First-principles data

* NiAs-type nickel(II) telluride [P6_3/mmc, #194]: PET-OMat-S (machine-learned potential) volume per atom 18.4 Å^3/atom; vs experiment: volume 18.15 Å³/atom (diffraction)
* indium antimonide-I: PET-OMat-S (machine-learned potential) volume per atom 36.5 Å^3/atom; vs experiment: volume 34.12 Å³/atom (diffraction)
* Al2B4N5Sb [P3m1, #156]: PBE+D3(BJ) volume per atom 11.3 Å^3/atom
* AgCaAlAs2 [Pmmm, #47]: GGA-PBE volume per atom 27.7 Å^3/atom
* W2SeTe3 [Imm2, #44], 29% unlike-species pairs, Imm2 ordering: DFT-LDA volume per atom 23.2 Å^3/atom
* CeB2C2 [P4/mbm, #127]: PET-OMat-S (machine-learned potential) volume per atom 10.8 Å^3/atom; vs experiment: volume 11.22 Å³/atom (diffraction)
* Al2Ru [Fm-3m, #225]: GGA-PBEsol volume per atom 16.4 Å^3/atom
* rock-salt vanadium nitride [Fm-3m, #225]: DFT-LDA volume per atom 8.3 Å^3/atom; vs experiment: volume 8.77 Å³/atom (diffraction)
* 14H-silicon carbide: EDIP (force field) volume per atom 10.4 Å^3/atom; vs experiment: volume 10.35 Å³/atom (diffraction)
* NaAgCl2 [P3m1]: PBE+SOC volume per atom 28.9 Å^3/atom
* InBAl2As4 [Pm, #6]: PET-OMat-S+D3(BJ) (machine-learned potential) volume per atom 21.5 Å^3/atom
* Ba2ZrSnO6 [P4/mmm, #123]: rigid-ion Morse (force field) volume per atom 14.4 Å^3/atom